Formula  Space group  experiment  Theory  Average volume per atom [Å^3/atom]
monoclinic indium vanadate (InVO4)  C2/m  InVO4 (Cmcm): volume = 13.53 Å³/atom (diffraction)  r²SCAN  13.1
monoclinic InNa3Br4  P2/c  -  r²SCAN+rVV10  28.4
orthorhombic MgCr2O9P2  Pnma  -  r²SCAN+U  11.0
orthorhombic FeCl2F2  Cmmm  -  r²SCAN+U+rVV10  18.1
trigonal Ga2InRbI8  P-3  -  r²SCAN+rVV10  43.7
tetragonal VTaHfO6  P42nm  -  r²SCAN+U  11.6
monoclinic Zn3Ni2Y2  C2/m  -  r²SCAN  17.1
CaSnI4  P2/m  -  r²SCAN+rVV10  40.6
tetragonal Al2AuNb  P4/mmm  -  r²SCAN  16.1
cubic GaTiRh2  Fm-3m  -  r²SCAN  14.1
orthorhombic MoPa2CaO8  Cmmm  -  r²SCAN  14.3
orthorhombic GaZnY  Immm  -  r²SCAN  20.1
monoclinic K2Te4O9  P21/c  -  r²SCAN  17.4
rhombohedral Ti3PdSe6  R-3  -  r²SCAN  20.7
monoclinic ReEu2CaO6  P21/c  -  r²SCAN  13.4
monoclinic C6H8O5  P2/c  volume = 8.54 Å³/atom (203 K, diffraction)  r²SCAN+rVV10  8.0